Calculated properties

Compound, Symmetry, System, experimental value, Functional, Remark, Result
Mg₂AlSbN₄, "Pmn2₁, no. 31", -, -, r2SCAN, -, reciprocal of the direction-averaged inverse hole effective mass 1.431 mₑ
MgY₂Zn₂Cd₂, "P-1, no. 2", -, -, PBEsol, -, cell volume per atom 21.4 Å³ per atom
C₈H₄N₂S₂, "P2₁/c, no. 14", at 2 GPa, -, r²SCAN+D3(BJ), -, reciprocal of the direction-averaged inverse hole effective mass 2.022 mₑ
Hf₂NiCu₃AlGa, "P3m1, no. 156", -, -, vdW-DF-C09, -, DOS within ~0.4 eV of EF 0.430 states/eV per atom
Ba2NiPtO6, P3m1, -, -, LDA+U, doubtful, cell volume per atom 13.6 Å³ per atom
Zn₂Ti₂SnO₈, "C2/m, no. 12", -, -, LC-ωPBE, -, calculated Eg 9.57 eV
MoTaSnS₆, "Cm, no. 8", -, -, r²SCAN+rVV10, -, ΔHf -0.87 eV/atom
Cu2InGaSe2Te2, C2, -, -, HSE06, -, calculated min. direct gap 0.933 eV
Mn₅Fe, "Amm2, no. 38", -, -, SevenNet-0 (machine-learned potential), -, incompressibility 259 GPa
B2 NiAl, Pm-3m, -, volume = 11.96 Å³/atom (diffraction), PBEsol, -, cell volume per atom 11.8 Å³ per atom
PtCo8, I4/mmm, -, -, PBEsol, -, cell volume per atom 11.0 Å³ per atom
Pb2AuO2I, R-3m, -, -, MGGAC, -, electron effective mass m* 0.48 mₑ
YCo₂Sb₂, "I4/mmm, no. 139", -, -, LDA, -, incompressibility 122 GPa
TaS₂, "Pa-3, no. 205", -, TaS2 (phase not stated): formation enthalpy = -354 kJ/mol (298.15 K), LDA, -, ΔHf -0.98 eV/atom
InSbSSe₂, "P3m1, no. 156", [11-20] axis strained uniaxially by -1%, -, OFR2, -, electron effective mass m* 0.17 mₑ
ordered AlAs₀.₂₅Sb₀.₇₅, "I-42m, no. 121", -, -, PET-OMat-S (machine-learned potential), without LO-TO splitting, maximum zone-center phonon frequency (no LO-TO splitting) 340 cm-1